Simulation summary

crystal & symmetry & system & method & remark & work function [eV] & observed \\
\hline
FeNi & - & film with its surfaces parallel to the (110) planes, about 9 Å thick ({100} on the underlying cubic axes) & DFT (PBE) & - & 4.5 & - \\
silver subfluoride (Ag₂F) & P3̄m1, #164 & (112̄0) face, 7.4 Å film & DFT (PBEsol) & - & 4.4 & - \\
iron monoboride (FeB) & Cmcm, #63 & (001) face, 7.4 Å film & DFT (PBE) & - & 4.8 & FeB (Pnma): work function 3.6 eV \\
TaTiN (100) & Cmmm, #65 & 3.5 Å film & DFT (PBE) & - & 3.6 & - \\
Pb₂Rh (101) & I4/mcm, #140 & 4.5 Å film & DFT (r2SCAN) & - & 4.1 & - \\
Pt₃Se₄Te₂ & P3m1, #156 & freestanding sheet, 2 layers & PBE+D3(BJ) & doubtful & 4.8 & - \\
dhcp cobalt (0001) & P6₃/mmc, #194 & 13.9 Å film & DFT (PBE) & - & 5.0 & Co (hcp, P63/mmc): work function 5.1 eV ((0001) face, 300 K, photoemission) \\
Cu & - & (111) film, about 10 Å thick, with Ni for the outermost Cu & DFT (PBEsol) & - & 5.3 & - \\
silver (Ag) & R3̄m, #166 & (112̄0) face, 7.1 Å film & DFT (r2SCAN) & - & 4.2 & Ag (fcc, Fm-3m): work function 4.3 eV \\
monoclinic niobium ditelluride (010) & - & 5.5 Å film & DFT (PBEsol) & - & 5.2 & - \\
L12 In₃Y (111) & - & 8.1 Å film & DFT (r2SCAN) & - & 3.9 & - \\
Bi₂MnTe₄ & - & neutral Mn monovacancy in a sheet, under +0.8% of biaxial strain in its plane, 28-atom cell & DFT (PBEsol) & - & 4.8 & - \\
V₂CO (112̄0) & R3̄m, #166 & 8.8 Å film & DFT (PBEsol) & - & 4.0 & - \\
rock-salt lanthanum antimonide (110) & Fm3̄m, #225 & 9.1 Å film & DFT (PBEsol) & - & 3.6 & - \\
theta-Ga₂Cu (001) & - & 5.8 Å film & DFT (LDA) & - & 4.7 & - \\
TiZrSi₂ (100) & P2₁/m, #11 & 10.3 Å film & DFT (r2SCAN) & - & 3.5 & - \\
Ga₃CaSi (100) & I4mm, #107 & 9.0 Å film & DFT (PBE) & - & 3.9 & - \\
Zn₃SiSe & P3m1, #156 & freestanding sheet, 3 layers & rev-vdW-DF2 & doubtful & 4.8 & - \\
beta-Ag2Te & P21/c & (001) surface, 11.4 Å film & DFT (PBEsol) & - & 4.2 & - \\
D03 triiron silicide (110) & - & 5.9 Å film & DFT (PBE) & - & 4.8 & - \\
Au₂SrAs₂ (100) & P4/nmm, #129 & 6.8 Å film & revPBE+D3(BJ) & - & 4.1 & - \\
SnCuO₂ & P4mm, #99 & freestanding sheet, 1 layer & PBE+U & doubtful & 4.8 & - \\
WGeSi (110) & I4mm, #107 & 6.9 Å film & DFT (PBE) & - & 4.2 & - \\
FeSi-type RuSi & P213 & (001) surface, 4.7 Å film & DFT (LDA) & - & 4.9 & - \\